{"compound": "Cd3 Se4 Sn1", "space_group": "I-42m, #121", "method": "DFT-r2SCAN", "remark": "without LO-TO splitting", "highest optical phonon frequency at Γ [cm⁻¹]": 174}
{"compound": "monoclinic Cu2SiS3", "space_group": "Cc, #9", "system": "under uniaxial strain of +3.6% in the [001] direction", "method": "PET-MAD-S 1.6 (machine-learned potential)", "volume [Å^3/atom]": 17.7}
{"compound": "Al1 Cu1 Ni1 Sc1", "space_group": "F-43m, #216", "method": "MACE-MPA-0 (machine-learned potential)", "shear modulus (VRH average) [GPa]": 47.00, "Young's modulus E in the Hill approximation [GPa]": 123.7, "elastic constant C11 [GPa]": 156.1, "elastic constant C12 [GPa]": 90.29, "elastic constant C44 [GPa]": 59.73, "Poisson's ratio (Voigt–Reuss–Hill average)": 0.316}
{"compound": "Al3 Nb2 Pt1", "space_group": "P3m1, #156", "method": "DFT-r2SCAN", "ΔHf [eV/atom]": -0.27}
{"compound": "Al1 Ga4 N2 P3", "space_group": "R3m, #160", "method": "DFT-r2SCAN", "D(E) averaged from about 0.2 eV below to about 0.2 eV above EF [states/eV per atom]": 0.043}
{"compound": "Ge2 Rh1", "space_group": "I4/mcm, #140", "method": "DFT-r2SCAN", "ΔHf [eV/atom]": -0.25}
{"compound": "Al3 As1 P1 Sb1", "space_group": "C222, #21", "system": "under uniaxial strain of -1% in the [010] direction", "method": "DFT-PBEsol", "remark": "without LO-TO splitting", "highest optical phonon frequency at Γ [cm⁻¹]": 396}
{"compound": "Ga5P3AsSb", "space_group": "R3m", "method": "DFT-PBEsol", "remark": "without LO-TO splitting", "highest optical phonon frequency at Γ [cm⁻¹]": 359}
{"compound": "LaRh2B2O", "space_group": "I4/mmm", "method": "vdW-DF3-opt1", "volume [Å^3/atom]": 12.6}
{"compound": "As1 Ga4 P1 Sb2", "space_group": "P-4m2, #115", "method": "DFT-PBEsol", "wavenumber of the lowest-lying optical phonon at the Brillouin zone centre (negative if imaginary) [cm⁻¹]": 49.97}
{"compound": "GaAl3P2Sb2", "space_group": "R3m", "system": "+2.4% shear strain between [11-20] and [1-100]", "method": "DFT-HSE06", "calculated bandgap energy [eV]": 0.44}
{"compound": "Li1 Lu1 Zn1", "space_group": "P-62m, #189", "method": "SevenNet-l3i5 (machine-learned potential)", "elastic constant C44 [GPa]": 24.61, "Poisson's ratio (Voigt–Reuss–Hill average)": 0.346, "polycrystalline longitudinal sound velocity [km s⁻¹]": 3.312, "isotropic aggregate VS [km s⁻¹]": 1.607, "ΘD (elastic) [K]": 197.7}
{"compound": "Cd3SbBrCl2", "space_group": "Pm", "method": "MACE-MPA-0 (machine-learned potential)", "volume [Å^3/atom]": 36.1}
{"compound": "Hg2 Pb2 Se3 Te1", "space_group": "P3m1, #156", "method": "DFT-r2SCAN", "direction-averaged hole mass mh (harmonic mean) [m0]": 0.571}
{"compound": "As1 Ga2 In2 P3", "space_group": "P-4m2, #115", "method": "DFT-PBEsol", "ΔHf [eV/atom]": -0.27}
{"compound": "Ga1 Ge1 Ir1", "space_group": "F-43m, #216", "system": "fixed CoGaGe cell", "method": "DFT-r2SCAN", "remark": "without LO-TO splitting", "highest optical phonon frequency at Γ [cm⁻¹]": 245}
{"compound": "Al1 Ga3 Ge4 Pt4", "space_group": "P-43m, #215", "method": "DFT-HSE06", "calculated bandgap energy [eV]": 0.00}
{"compound": "Rb1 Te2 Y1", "space_group": "R3m, #160", "method": "DFT-PBEsol", "remark": "doubtful", "direction-averaged hole mass mh (harmonic mean) [m0]": 0.395}
{"compound": "Al1 Mo1 O4", "space_group": "Cmmm, #65", "method": "DFT-HSE06", "remark": "without LO-TO splitting", "highest optical phonon frequency at Γ [cm⁻¹]": 886}
{"compound": "Al2 B3 N5", "space_group": "I-4m2, #119", "system": "under 10 GPa", "method": "DFT-r2SCAN", "volume [Å^3/atom]": 7.3}
{"compound": "15R-ZnS", "space_group": "R3m, #160", "method": "HSE12s", "calculated bandgap energy [eV]": 3.60, "measured": "ZnS (cubic, F-43m): band gap 3.8 eV (single crystal)"}
{"compound": "Cu2 In1 La1 O4", "space_group": "P-3m1, #164", "method": "OFR2", "remark": "doubtful", "direction-averaged hole mass mh (harmonic mean) [m0]": 1.956}
{"compound": "delafossite ScCuO2", "space_group": "R-3m, #166", "system": "+0.5% (11-20) biaxial strain", "method": "MACE-MPA-0 (machine-learned potential)", "volume [Å^3/atom]": 13.2, "measured": "unstrained ScCuO2 (R-3m): volume 12.75 Å³/atom (diffraction)"}
{"compound": "C1 Si7", "space_group": "I-42m, #121", "method": "PET-OMAD-S (machine-learned potential)", "shear modulus (VRH average) [GPa]": 66.67, "Young's modulus E in the Hill approximation [GPa]": 166.2, "elastic constant C11 [GPa]": 175.9, "elastic constant C12 [GPa]": 76.33, "elastic constant C13 [GPa]": 77.16, "elastic constant C33 [GPa]": 171.9}